Zn2SSe in #156 / PET-MAD-S 1.6 (machine-learned potential) / elastic constant C44: 27.63 GPa
MgGeN2 in #160 / MACE-MPA-0 (machine-learned potential) / elastic constant C44: 46.62 GPa / Poisson's ratio (Hill average): 0.278 / longitudinal speed of sound in a polycrystal: 7.093 km/s / transverse speed of sound in a polycrystal: 3.933 km/s / elastic Debye temperature: 561.8 K
Ge7Si in #156 / PBE / elastic constant C44: 39.35 GPa / Poisson's ratio (Hill average): 0.202 / Vickers hardness (empirical estimate): 6.885 GPa / longitudinal speed of sound in a polycrystal: 5.057 km/s / transverse speed of sound in a polycrystal: 3.092 km/s / elastic Debye temperature: 355.6 K
Sn3Ge3As8 in R3 / SevenNet-l3i5 (machine-learned potential) / elastic constant C44: 5.67 GPa
Ba2Ag2PAs in P-6m2 / PBEsol / elastic constant C44: 31.17 GPa
Ge11Sn in #156 / GFN1-xTB (tight binding) / elastic constant C44: 27.51 GPa / Poisson's ratio (Hill average): 0.317 / Vickers hardness (empirical estimate): 4.261 GPa / longitudinal speed of sound in a polycrystal: 4.546 km/s / transverse speed of sound in a polycrystal: 2.355 km/s / elastic Debye temperature: 268.6 K
GePb5C2 in R3m / PET-MAD-S 1.6 (machine-learned potential) / elastic constant C44: 1.03 GPa
wurtzite InN / PBE+D3(BJ) (remark: doubtful) / elastic constant C44: 46.18 GPa / Poisson's ratio (Hill average): 0.323 / Vickers hardness (empirical estimate): 7.905 GPa / longitudinal speed of sound in a polycrystal: 5.417 km/s / transverse speed of sound in a polycrystal: 2.768 km/s / elastic Debye temperature: 369.1 K; vs experiment: Vickers hardness = 11.2 GPa, Debye temperature = 674 K (300 K); InN (P63mc): C44 = 55 GPa (film, grazing-incidence inelastic x-ray scattering)
Ge3Hf3N8 in #174 / SevenNet-0 (machine-learned potential) / elastic constant C44: 34.50 GPa / Poisson's ratio (Hill average): 0.387 / longitudinal speed of sound in a polycrystal: 5.212 km/s / transverse speed of sound in a polycrystal: 2.236 km/s / elastic Debye temperature: 305.8 K
Ga2Al3P2As3 in #160 / GFN1-xTB (tight binding) / elastic constant C44: 28.02 GPa
Zn2TiGeO6 in #146 / rigid-ion Morse (force field) / elastic constant C44: 51.22 GPa
GeSi3C4 in #156, fixed SnSi3C4 cell / PET-OMat-S+D3(BJ) (machine-learned potential) / elastic constant C44: 137.7 GPa